SrYPt$_2$P$_2$ [P$\bar{3}$m1, No. 164]; r²SCAN; absorption of a small sphere in water (400 to 700 nm) 25 μm²/μm³; absorption of a small sphere in water (700 to 1350 nm) 5.7 μm²/μm³
KLiScCl$_5$ [C2/c, No. 15]; r²SCAN + spin-orbit coupling; valence spin splitting 0.00 meV; valence spin splitting coefficient α 0.00 eV Å; conduction spin splitting 0.00 meV; conduction spin splitting coefficient α 0.00 eV Å
Pt$_6$ZnSb [Fm$\bar{3}$m, No. 225]; r²SCAN; formation energy -0.29 eV/atom
MoCoNi$_2$ [Cmcm, No. 63]; r²SCAN; shear modulus 95.7 GPa; Young's modulus 252 GPa; Poisson ratio 0.32; density 9.75 g/cm³; hydrostatic bulk modulus 230 GPa; universal anisotropy index 0.30
RbLa(SO$_4$)$_2$ [P2/c, No. 13]; r²SCAN; energy above hull 19 meV/atom; cohesive energy 5.04 eV/atom; density 3.61 g/cm³
C$_8$H$_{11}$NO$_3$S$_2$ [P$\bar{1}$, No. 2]; r²SCAN+rVV10; volume 10.0 Å³/atom
PbErCuSe$_3$ [Pnma, No. 62]; r²SCAN; distance to the next valence band 0.00 eV
Zr$_6$CoIn$_2$ [P$\bar{6}$2m, No. 189]; r²SCAN; shear modulus 51.5 GPa; Young's modulus 133 GPa; Poisson ratio 0.29; density 7.15 g/cm³; hydrostatic bulk modulus 105 GPa; universal anisotropy index 0.02
Pd4Ag3Bi2 [P-3m1]; r²SCAN; absorption of a small sphere in water (400 to 700 nm) 19 μm²/μm³; absorption of a small sphere in water (700 to 1350 nm) 6.6 μm²/μm³
PmO(OH) [P21/m]; r²SCAN; electron effective mass 0.49 m_e
C$_{15}$H$_{30}$O$_4$ [P1, No. 1]; r²SCAN+rVV10; bulk modulus 15 GPa
InRuF$_6$ [R$\bar{3}$, No. 148]; r²SCAN shifted to the HSE06 gap; onset of direct absorption at 1 per μm 2.82 eV; theoretical onset above band gap 0.06 eV; onset of direct absorption at 10 per μm 4.33 eV; direct absorption at 589 nm 0.00 per μm; efficiency of an ideal solar cell 0.5 μm thick by direct absorption 2.7 %
C$_7$H$_{12}$N$_2$O$_6$ [P2$_1$, No. 4]; HSE; theoretical least direct gap 3.89 eV; theoretical band gap with spin-orbit coupling 3.89 eV
ScPt5Sb [P4/mmm]; r²SCAN; interband ε2 (3 eV) 17; interband ε2 (5 eV) 8.4
AgFeO$_2$ [C2/c, No. 15]; r²SCAN+U; volume 12.3 Å³/atom [experiment: AgFeO2 (R-3m): volume 12.39 Å³/atom (diffraction)]
Bi$_2$InS$_4$I [C2/m, No. 12]; r²SCAN shifted to the HSE06 gap + spin-orbit coupling; theoretical onset above band gap 0.05 eV; onset of direct absorption at 10 per μm 2.40 eV; direct absorption at 589 nm 6.6 per μm; efficiency of an ideal solar cell 0.5 μm thick by direct absorption 27.4 %
Li$_2$Sr$_3$Si$_2$ [Pbcm, No. 57]; r²SCAN; electron density of states mass 0.60 m_e; effective density of conduction states at 300 K 1.2e+19 per cm³; distance to the next conduction band 0.07 eV; hole mass 0.69 m_e; hole density of states mass 0.71 m_e; effective density of valence states at 300 K 1.5e+19 per cm³
Y$_2$BiSe [R$\bar{3}$m, No. 166]; r²SCAN+rVV10; unscreened plasma energy of free electrons 3.94 eV; least unscreened plasma energy over polarisations 3.67 eV; lowest plasmon 15.34 eV; sunlight absorbed by an opaque piece 60 %; daylight through a 10 nm film 49 %; width of hyperbolic range 0.00 eV
Ba$_6$IrAg$_2$ [P2$_1$/c, No. 14]; r²SCAN; volume 45.1 Å³/atom
CoS [P4/nmm, No. 129]; r²SCAN+rVV10; formation energy -0.36 eV/atom [experiment: CoS (P63/mmc): formation enthalpy -19.3 kcal/mol, or -0.418 eV/atom (298 K)]
CoRhIr [Imm2, No. 44]; r²SCAN; site moments (Co) 1.97 μB; site moments (Rh) 0.07 μB; site moments (Ir) 0.12 μB
SrPt$_6$B$_2$ [P6/mmm, No. 191]; r²SCAN; volume 16.8 Å³/atom
Sr$_2$LaAg$_2$ [P4/mbm, No. 127]; r²SCAN; nearest neighbours (Ag–Ag) 2.90 Å; nearest neighbours (La–Ag) 3.29 Å; nearest neighbours (Sr–Ag) 3.43 Å
TiPt$_{12}$Zn$_3$ [P4/mmm, No. 123]; r²SCAN; wavelength (dip in reflectance) 400 nm; reflectance (dip in reflectance) 57 %